Al3SbAs2 in P3m1 by r2SCAN => heat of formation -0.47 eV per atom
K2PdBr3Cl in Amm2 by HSE06 => theoretical band-gap energy 2.55 eV
ordered Sn0.5Ge0.5 in F-43m by LDA (remark: doubtful) => density of states within about 0.2 eV of the Fermi energy 0.020 states/eV per atom
Cd5ZnO6 in P-3m1 by LDA => volume 12.1 Å3/atom
matlockite-type BaFCl in P4/nmm, at a pressure of 0.5 GPa by r2SCAN => volume 23.1 Å3/atom [experiment: BaFCl (P4/nmm) at ambient pressure: volume = 23.56 Å³/atom (diffraction)]
CuGaSTe in I2_12_12_1, biaxial ε∥ = -0.8%, (010) plane by PBE+D3(BJ) (remark: doubtful: the gap is so narrow that the bands may be inverted) => direction-averaged hole mass mh (harmonic mean) 0.119 m_e
ringwoodite (magnesium orthosilicate) by rev-vdW-DF2 => conduction-band effective mass 0.39 m_e
Hf5ZrN6 in P-6m2 by r2SCAN => volume 11.6 Å3/atom
ordered ZnS0.875Se0.125 in P3m1 by vdW-DF2 => volume 21.8 Å3/atom
Pb2Si3C4Ge in P3m1, +1.5% biaxial strain in the (0001) plane, other dimensions held by rev-vdW-DF2 => density of states within about 0.2 eV of the Fermi energy 0.164 states/eV per atom, strain-induced change in total energy 6.678 meV per atom, mean in-plane stress (negative in compression) 4.641 GPa
ordered HgS0.5Te0.5 in Pmmn by PBEsol => theoretical band-gap energy 0.00 eV
TaWSe4, sheet, +0.75% biaxial strain in its plane by r2SCAN => density of states within about 0.2 eV of the Fermi energy 0.466 states/eV per atom
Hf2Nb2CrN5 in I4/mmm by PBEsol => density of states within about 0.2 eV of the Fermi energy 0.441 states/eV per atom, spin polarisation near the Fermi level 13.87 %, largest local spin magnetic moment μ_spin 2.443 μB
Ga3PAs2 in Cmc2_1 by r2SCAN => heat of formation -0.47 eV per atom
GeSb2Se4, sheet, uniaxial strain of +1% in the sheet plane, transverse to the shortest primitive vector by r2SCAN (remark: doubtful) => ionization potential 4.96 eV
rocksalt cadmium oxide by r2SCAN+D4 => E − EZB -115.6 meV per atom
Ca2TiSnO6 in Amm2 by PBE => direction-averaged hole mass mh (harmonic mean) 1.528 m_e
Ge2SbBiS5 in P3m1 by rev-vdW-DF2 (remark: doubtful) => direction-averaged hole mass mh (harmonic mean) 0.412 m_e
RbAu4Al6 in P-6m2 by r2SCAN => calculated density 8.381 g/cm^3, nearest-neighbor distance averaged over all atoms 2.708 Å, unit-cell edge length a 7.566 Å, c lattice constant 4.137 Å, avg. 1NN shell distance (Al site) 2.835 Å
half-Heusler ZrCoSb by WC => conduction-band effective mass 1.74 m_e
HfZrTi2O8 in C222, biaxial ε∥ = +4.5%, (001) plane by PET-MAD-S 1.6 (machine-learned potential) => volume 13.2 Å3/atom
PdAuSn8 in C222 by PBE => volume 25.6 Å3/atom
Pt2NCl in P4_2 by PBE => calculated density 8.690 g/cm^3, nearest-neighbor distance averaged over all atoms 2.012 Å, shortest Cl nearest-neighbour distance 2.330 Å, longest Cl–X distance (X = first-shell neighbor) 2.488 Å
double perovskite Ba2YBiO6 in Fm-3m by HSE06@PBE => theoretical band-gap energy 3.56 eV